Computed values

At the LMBJ level, CdIn2O6Zn2 (R3m, No. 160) ((11-20) biaxial strain, ε = +3%) shows a calculated band gap of 2.01 eV. At the vdW-DF3-opt1 level, LaZnCu4 (F-43m) (on the lattice of LaAuCu4) shows a calculated band gap of 0.00 eV. At the LC-ωPBE+SOC level, LaO4Y (Cm, No. 8) shows a calculated band gap of 11.04 eV. According to HSEsol, HfN2VZr (R3m, No. 160) has a calculated band gap of 0.00 eV. According to HSE06, Fr3OI (P63/mmc) has a calculated band gap of 2.34 eV. At the MVS level, B3NP2 (P3m1, No. 156) shows a calculated band gap of 0.63 eV. According to r2SCAN, Ir3PtRh4 (R-3m, No. 166) has a calculated band gap of 0.00 eV. At the rev-vdW-DF2 level, VZr (P4/nmm, No. 129) shows a calculated band gap of 0.00 eV. Experimentally, unstrained MoRh (phase not stated) has a band gap of 0 eV (a metal, no gap). At the HSE06 level, MoRh (P21/m) (on the lattice of TaRh) shows a calculated band gap of 0.00 eV. At the HSE06 level, AsCuSeSi (R3m, No. 160) (remark: doubtful) shows a calculated band gap of 0.24 eV. At the rVV10 level, Br4ClIIn2 (Cm, No. 8) (using the Sc2Br4ICl cell parameters) shows a calculated band gap of 1.81 eV. According to PBEsol, ordered Sn1.25Si0.75Pb (P3m1, No. 156) has a calculated band gap of 0.00 eV. At the DD-r²SCANH level, AsClTe (P3m1, No. 156) shows a calculated band gap of 1.81 eV. Experimentally, V2O5 (Pmmn) has an optical gap of 2.3 eV (orthorhombic layered (Pmmn), single crystal, 300 K, transmission EELS). At the HSE06 level, α-V2O5 (Pmmn) shows a calculated band gap of 3.42 eV. At the HSE06 level, Na4SeS (Pmmn) (2 + 2 superlattice) shows a calculated band gap of 3.16 eV. According to GW (G0W0@HSE06), Cd4SSeTe2 (P-42m) has a calculated band gap of 1.54 eV. Experiment gives unstrained BN (hexagonal, P63/mmc) a band gap of 5.97 eV (single crystal). At the LDA (VWN) level, BN (Fmm2, No. 42) ([100]–[010] shear strain: +4.5%) shows a calculated band gap of 3.25 eV. According to HSE06, NaBiHf2O6 (Imm2) (+2% uniaxial strain along [001], other dimensions held) has a calculated band gap of 4.34 eV. At the HSE06 level, MgNiSc2 (P4/mmm, No. 123) shows a calculated band gap of 0.00 eV. Experiment gives unstrained HfO3Sr (cubic perovskite, Pm-3m) a band gap of 6.1 eV. At the TPSSh level, HfO3Sr (R-3, No. 148) ((0001) biaxial strain, ε = -1%) shows a calculated band gap of 5.79 eV. At the HSE06 level, F6ScY (Fm-3m, No. 225) shows a calculated band gap of 9.35 eV. According to BEEF-vdW, Mn10PbSi (C2/m, No. 12) has a calculated band gap of 0.00 eV. According to PBEsol, Al3GdSn (I4mm, No. 107) has a calculated band gap of 0.00 eV. According to MS0, Li2RaSe4Si (I-42m, No. 121) has a calculated band gap of 2.74 eV.